DFT results

We ran DFT-PBEsol on rhombohedral Lu2CoCuO6 [R-3, No. 148] (same cell size and shape as La2CoCuO6) and found that its total magnetic moment per atom is 0.20 μ_B/atom.

When trigonal MgHgBeS3 [P3m1, No. 156] is calculated with DFT-PBEsol (remark: without LO-TO splitting), the top zone-centre optical mode is 615 cm⁻¹.

When cubic La2FeScSe6 [Fm-3m, No. 225] is calculated with MACE-MPA-0 (machine-learned potential), the lowest zone-center optical phonon frequency (negative if imaginary) is -108.3 cm⁻¹.

We ran DFT-r2SCAN on trigonal GaAlP2 [P3m1, No. 156] and found that its atomic volume is 20.4 A^3/atom.

We ran AFQMC on trigonal GeSi4C5 [P3m1, No. 156] and found that its crystal binding energy relative to isolated atoms is 6.273 eV/atom.

We ran MACE-MPA-0 (machine-learned potential) on Ba2Sc2Sn2O [I4/mmm] and found that its bulk modulus B0 is 41 GPa.

When Cs2CdZnF6 [I4/mmm] is calculated with DFT-PBEsol, the atomic volume is 16.2 A^3/atom.

When CaCuO2 [P21/m] (at 2 GPa) is calculated with DFT-PBEsol, the atomic volume is 12.0 A^3/atom.

When tetragonal CuGa2Te4 [I-42m, No. 121] (initial structure Fmm2) is calculated with DFT (LDA), the bulk modulus B0 is 42 GPa.

When trigonal Nb2RhCu3Al2 [P3m1, No. 156] is calculated with DFT-r2SCAN, the atomic volume is 14.6 A^3/atom.

When Co4Sn [R-3m] is calculated with PET-OMat-S (machine-learned potential), the formation energy per atom is 0.44 eV/atom.

When trigonal NiAgB2Br8 [P-3m1, No. 164] is calculated with DFT-r2SCAN, the atomic volume is 26.6 A^3/atom.

We ran r2SCAN+rVV10 on monoclinic InGa4N5 [Cm, No. 8] and found that its theoretical bandgap energy is 1.36 eV. As measured, InGa4N5 (alloy, P63mc) has a band gap of 2.58 eV (film, 51 nm, band-edge photoluminescence peak).

We ran DFT (LDA) on tetragonal Ba2HFBr2 [P-4m2, No. 115] and found that its hole effective mass (harmonic mean over directions) is 1.815 m₀.

When monoclinic Hf2PtNiSi4 [Pm, No. 6] is calculated with DFT-PBEsol, the atomic volume is 14.6 A^3/atom.

When monoclinic Ga2Al2AsSb3 [C2, No. 5] is calculated with DFT-PBEsol (remark: doubtful), the electron effective mass m* is 0.05 m₀.

We ran DFT (LDA) on trigonal Ba6NiAu [P-31c, No. 163] and found that its formation energy per atom is -0.19 eV/atom.

We ran DFT-PBEsol on orthorhombic Ni2Cu7 [Immm, No. 71] and found that its θD^el is 400.3 K.

When trigonal Hf4VS9Te [P3m1, No. 156] (same cell size and shape as Hf4ZrS9Te) is calculated with r2SCAN+D3(BJ), the theoretical bandgap energy is 0.00 eV.

We ran r2SCAN+D3(BJ) on rhombohedral In2SnI6 [R3, No. 146] and found that its hole effective mass (harmonic mean over directions) is 1.165 m₀.

We ran HSE06+BSE on SrPbMgH6 [P3m1] (+1.2% shear strain between [0001] and [1-100]) and found that its 589 nm reflectivity is 25.84 % and its refractive index at 589 nm is 3.068.

We ran TASK on tetragonal Ba3Pb5O8 [I4mm, No. 107] and found that its electron effective mass m* is 0.84 m₀.

We ran DFT-HSE06 on orthorhombic Ba3PSb [Pmmn, No. 59] and found that its theoretical bandgap energy is 1.15 eV.

When hexagonal PtNi7 [P-6m2, No. 187] (uniaxial strain ε = +1% along [11-20]) is calculated with SevenNet-0 (machine-learned potential), the E_strain is 0.661 meV atom⁻¹ and the uniaxial normal stress (compression negative) is 1.809 GPa.

When C3H6N8 [P-1] (at 1.5 GPa) is calculated with rVV10, the atomic volume is 8.0 A^3/atom. As measured, C3H6N8 (P-1) at ambient pressure has a volume of 8.57 Å³/atom (150 K, diffraction).

When monoclinic AuCrTe2 [Cm, No. 8] (same cell size and shape as AgCrTe2) is calculated with DFT-HSE06, the maximum local spin moment is 3.383 μB.

We ran DFT-PBEsol on rhombohedral HfZr4CN4 [R3m, No. 160] (uniaxial strain ε = +0.5% along [1-100]) and found that its atomic volume is 11.9 A^3/atom.

When monoclinic indium sesquioxide [C2/m, No. 12] (at a pressure of 10 GPa) is calculated with MS2, the electron effective mass m* is 0.15 m₀. As measured, In2O3 (cubic, Ia-3) at ambient pressure has an electron mass of 0.3 m_e.

When rhombohedral Sn2Mn3S3Se2 [R3m, No. 160] (same cell size and shape as Sn2Cd3S3Se2) is calculated with DFT-r2SCAN, the DOS near EF (about ±0.2 eV) is 0.168 states/eV per atom, the spin polarization around the Fermi energy is 21.77 % and the maximum local spin moment is 4.468 μB.

When CoAg3Cu4 [P2/m] is calculated with DFT-PBEsol, the DOS near EF (about ±0.2 eV) is 0.594 states/eV per atom, the spin polarization around the Fermi energy is -49.74 %, the G_VRH is 52.37 GPa, the Young's modulus (Voigt–Reuss–Hill average) is 140.6 GPa, the maximum local spin moment is 1.570 μB and the Poisson's ratio νH in the Hill approximation is 0.343.

When cubic HfCrRuAl [F-43m, No. 216] is calculated with SevenNet-0 (machine-learned potential), the formation energy per atom is -0.50 eV/atom.

When Rb3NbO4 [I-42m] (+1.5% biaxial strain in the (100) plane) is calculated with DFT-r2SCAN, the atomic volume is 24.7 A^3/atom.